Simulation summary

formula & space group & system & functional & result & experiment \\
\hline
delafossite AgInO2 & R-3m & +3% biaxial strain in the (0001) plane & vdW-DF-cx & volume 15.7 Å^3/atom & unstrained AgInO2 (R-3m): volume 14.63 Å³/atom (diffraction) \\
Sr3CaO4 & Pm-3m & - & TPSS & ΔH$_{mix}$ relative to SrO (Fm-3m) and CaO (Fm-3m) 36.27 meV per atom & - \\